According to AM05, monoclinic CsBSe3 [P21/c] has a calculated band gap of 1.7 eV.

According to DFT (PBE), the (100) surface of Cr2PAs [Pmn21] (7.8 Å film) (remark: doubtful) has a calculated band gap of 0.0 eV.

Experimentally, bulk BaCd2P2 (P-3m1) has a band gap of 1.46 eV (powder, photoluminescence). According to DFT (PBEsol), the (11-20) surface of BaCd2P2 [P-3m1] (4.5 Å film) has a calculated band gap of 1.1 eV.

At the hybrid DFT (HSE06) level, a (11-20) slab of hexagonal BaAgAs [P63/mmc] (6.8 Å film) shows a calculated band gap of 0.5 eV.

According to DFT (PBEsol), a (11-20) slab of trigonal ordered Cd0.5Hg0.5S [P3m1] (8.3 Å film) has a calculated band gap of 1.3 eV.

According to PBE+D3(BJ), a (110) slab of cubic CsRbSnBr6 [F-43m] (11.8 Å film) has a calculated band gap of 1.5 eV.

According to DFT (PBE), a slab cut parallel to the (0001) plane of metallic silver (about 7 Å thick, with Au for the outermost Ag) has a calculated band gap of 0.0 eV.

According to DFT (r2SCAN), a (010) slab of orthorhombic W2MoGe2Si4 [Imm2] (14.7 Å film) has a calculated band gap of 0.0 eV.

According to HSE06@PBE, orthorhombic Mg2ZnO3 [Immm] has a calculated band gap of 4.8 eV.

At the DFT (r2SCAN) level, the (11-20) surface of In2AlNP2 [P3m1] (3.8 Å film) shows a calculated band gap of 2.1 eV.

At the DFT (PBEsol) level, a (010) slab of monoclinic InGa3As3Sb [Cm] (8.3 Å film) shows a calculated band gap of 0.9 eV.

According to hybrid DFT (HSE06), diamond-cubic Ge [Fd-3m] has a calculated band gap of 0.3 eV.

At the HSE06@PBE level, Sn2SiGeO8 [Pmmm] shows a calculated band gap of 3.0 eV.

When bulk PbO (Pbcm) is measured, the band gap is 2.7 eV (at an unstated temperature). According to PBE+D3(BJ), a sheet of beta-PbO [Pbcm] (2 layers) has a calculated band gap of 2.4 eV.

At the PBEsol+D3(BJ) level, a slab cut parallel to the (110) plane of indium monoantimonide (about 14 Å thick) shows a calculated band gap of 0.7 eV.

According to DFT (PBEsol), AlB2 [P6/mmm] has a calculated band gap of 0.0 eV.